First-principles data

[DFT-r2SCAN] RuCrTi2 in P4/mmm: net moment = 0.4 μB/atom
[r²SCAN+rVV10] CuAgLiBr4 in Imma: distance to the next valence band of its spin = 0.00 eV
[r²SCAN+rVV10] CdTlK2Br6 in P21/c: energy of formation = -1.3 eV/atom
[r²SCAN shifted to the HSE06 gap] calcite-type indium(III) borate: refractive index at long wavelengths = 1.79, electronic permittivity = 3.21, refractive index at 589 nm = 1.81, birefringence at long wavelengths = 0.079, birefringence at 589 nm = 0.084, Abbe number = 55; vs measured: refractive index 1.7717 (at 643.8 nm, along c, minimum-deviation prism)
[r²SCAN+rVV10] Th(C2O4)2·4H2O in C2/c: mean electron mass = 3.10 m_e
[DFT-HSE06] InSrAs in P3m1: calculated band gap = 0.6 eV
[DFT-r2SCAN] PtIrVTa in Pmmm (remark: metallic, and in good metals electrons carry most of the heat): bulk over shear modulus = 1.90, longitudinal sound speed = 5.09 km/s, transverse sound speed = 2.83 km/s, mean sound speed = 3.15 km/s, Debye temperature = 380 K, minimum lattice thermal conductivity = 0.98 W/(m K)
[DFT-HSE06] MnCe2BaN4 in Cmcm: calculated band gap = 0.9 eV
[DFT-r2SCAN] Sr3Th2NpN6 in C2/m: nearest neighbours (Np–N) = 2.43 Å, nearest neighbours (Th–N) = 2.49 Å, nearest neighbours (Sr–N) = 2.73 Å
[DFT-r2SCAN] Sc8NiCu2 in C2/m: elastic constant (C46) = 1.3 GPa
[DFT-r2SCAN] SrGe2F11 in Ima2: volume = 16 Å³/atom
[r²SCAN shifted to the HSE06 gap] tricalcium dinitride in Pbcn: refractive index at long wavelengths = 2.35, electronic permittivity = 5.54, refractive index at 589 nm = 2.57, birefringence at long wavelengths = 0.035, birefringence at 589 nm = 0.071, onset of direct absorption at 1 per μm = 2.43 eV
[DFT-r2SCAN] Cu9Co4Zr11 in Cmmm: calculated band gap = 0.0 eV
[r²SCAN+rVV10] RbLuZnSe3 in Cmcm: field gradient Vzz (Rb) = 1.84 ×10²¹ V/m², field gradient's asymmetry (Rb) = 0.32, quadrupole coupling size (Rb) = 5.94 MHz, highest NQR line (Rb) = 3.02 MHz, field gradient Vzz (Lu) = 8.93 ×10²¹ V/m², field gradient's asymmetry (Lu) = 0.12
[r²SCAN+rVV10] TlNa6Sb4 in C2/c: field gradient Vzz (Tl) = -18.4 ×10²¹ V/m², field gradient's asymmetry (Tl) = 0.50
[DFT-r2SCAN] Mg2LaGe2 in I4/mmm: interband ε2 (0.5 eV) = 27, interband ε2 (0.75 eV) = 24, interband ε2 (1 eV) = 19, interband ε2 (1.25 eV) = 12, interband ε2 (1.5 eV) = 11, interband ε2 (2 eV) = 20
[DFT-r2SCAN] Sr2Mg3Al in R-3m: interband ε2 (0.5 eV) = 86, interband ε2 (0.75 eV) = 57, interband ε2 (1 eV) = 34, interband ε2 (1.25 eV) = 21, interband ε2 (1.5 eV) = 16, interband ε2 (2 eV) = 9.9
[r²SCAN+U+rVV10 shifted to the HSE06 gap] V3SeI3Br4 in P1: refractive index at long wavelengths = 2.51, electronic permittivity = 6.29, refractive index at 589 nm = 2.44, birefringence at long wavelengths = 0.373, birefringence at 589 nm = 0.275, onset of direct absorption at 1 per μm = 1.58 eV
[DFT-r2SCAN] RuIrTe4 in P2/m: unscreened plasma energy of free electrons = 3.13 eV, least unscreened plasma energy over polarisations = 2.93 eV, lowest plasmon = 19.58 eV, sunlight absorbed by an opaque piece = 57 %, daylight through a 10 nm film = 22 %, width of hyperbolic range = 0.00 eV
[r²SCAN+U] V2CaBa2Si4O14 in P1: mean electron mass = 11.00 m_e
[DFT-r2SCAN] La5As2O10Br in C2/m: nearest neighbours (As–O) = 1.76 Å, nearest neighbours (La–O) = 2.34 Å, nearest neighbours (O–Br) = 3.33 Å
[DFT-r2SCAN] Al6GaCuLa2 in P4mm: plasma frequency = 2.87 eV, rms Fermi velocity = 4.83 ×10⁵ m/s, resistivity times mean free path = 31.0 ×10⁻¹⁶ Ω m², lowest plasma frequency = 2.46 eV, highest plasma frequency = 3.06 eV, resistivity times mean free path along best axis = 27.9 ×10⁻¹⁶ Ω m²
[r²SCAN+U] Na2Fe3Cl8 in R-3: energy above hull = 0.0 meV/atom, density = 2.74 g/cm³
[DFT-r2SCAN] BaSr2Zn in I4/mmm: shear modulus = 10.4 GPa, Young's modulus = 25.4 GPa, Poisson ratio = 0.22, density = 3.54 g/cm³, hydrostatic bulk modulus = 15.3 GPa, universal anisotropy index = 0.28
[r²SCAN+rVV10] SiS2O8 in C2/m: electron mass (at 21° from c) = 0.48 m_e, electron mass (along [101]) = 0.78 m_e, electron mass (along b) = 0.99 m_e
[DFT-r2SCAN] ScPt2Ga in P63/mmc (remark: metallic, and in good metals electrons carry most of the heat): electronic thermal conductivity by Wiedemann Franz at 300 K = 27 W/(m K), bulk over shear modulus = 3.54, longitudinal sound speed = 4.30 km/s, transverse sound speed = 1.95 km/s, mean sound speed = 2.19 km/s, Debye temperature = 254 K, minimum lattice thermal conductivity = 0.69 W/(m K)
[DFT-r2SCAN] Ti3Nd2BaO10 in Cmcm: bulk over shear modulus = 2.04, longitudinal sound speed = 6.42 km/s, transverse sound speed = 3.49 km/s, mean sound speed = 3.89 km/s, Debye temperature = 492 K, minimum lattice thermal conductivity = 1.3 W/(m K)
[r²SCAN+rVV10] ordered Ba0.5Sr0.5S in P63/mmc: electrons per atom (filled shells, Ba 5p) = 6.0, band centre from the valence band top (filled shells, Ba 5p) = -11.94 eV, electrons per atom (filled shells, S 3p) = 5.5, band centre from the valence band top (filled shells, S 3p) = -1.14 eV
[DFT-r2SCAN] Ir8Ni in I4/mmm: states at the Fermi level per eV per atom of its element (Ni 3d) = 1.08, states at the Fermi level per eV per atom of its element (Ir 5d) = 1.01
[DFT-r2SCAN] Fr2RbF3 in Immm: volume = 27 Å³/atom
[DFT-r2SCAN] La2SbS5 in Pbam: interband ε2 (0.5 eV) = 0.26, interband ε2 (0.75 eV) = 1.4, interband ε2 (1 eV) = 1.8, interband ε2 (1.25 eV) = 1.9, interband ε2 (1.5 eV) = 3.7, interband ε2 (2 eV) = 4.5
[DFT-r2SCAN] CuIrSc2 in P4/mmm: volume = 17 Å³/atom